Experimentally, GeSe2 (P21/c) has a band gap of 2.5 eV (crystalline). Experimentally, GeSe2 (orthorhombic) has a density of 4.345 g/cm³. HSE06+D3 gives GeSe2 (space group P-3m1) a calculated smallest direct band-gap energy Eg,dir of 1.17 eV, a crystallographic density Dx of 5.93 g cm⁻³ and an energy relative to competing phases of 106 meV/atom.
DFT-HSE06 gives monoclinic Pd(HF2)F4 (space group C2/m) a calculated smallest direct band-gap energy Eg,dir of 1.86 eV.
DFT-r2SCAN predicts that orthorhombic Ca2CeO4 (space group Pbam) has a calculated smallest direct band-gap energy Eg,dir of 2.53 eV.
In the lab, ZrSiO4 (I41/amd) shows a density of 4.68 g/cm³ (zircon (high)). PBE0 predicts that tetragonal ZrSiO4 (space group I4_1/amd) has a calculated smallest direct band-gap energy Eg,dir of 7.56 eV, a crystallographic density Dx of 4.66 g cm⁻³ and an energy relative to competing phases of -22 meV/atom.
As measured, MgTa2O6 (P42/mnm) has a band gap of 4.28 eV (absorption edge in optical transmission). HSEsol gives orthorhombic MgTa2O6 (space group Pnma) a calculated smallest direct band-gap energy Eg,dir of 5.29 eV, a crystallographic density Dx of 7.95 g cm⁻³ and an energy relative to competing phases of 62 meV/atom.
DFT-HSE06 gives Ag3Ga3SiSe8 (space group P-4) a calculated smallest direct band-gap energy Eg,dir of 2.04 eV, a crystallographic density Dx of 5.19 g cm⁻³ and an energy relative to competing phases of 6 meV/atom.
DFT-HSE06 gives perovskite YbVO3 a calculated smallest direct band-gap energy Eg,dir of 1.42 eV.
DFT-HSE06 predicts that orthorhombic LaGaOSe2 (space group Pca2_1) has a calculated smallest direct band-gap energy Eg,dir of 2.61 eV and a calculated SOC-corrected band gap of 2.46 eV.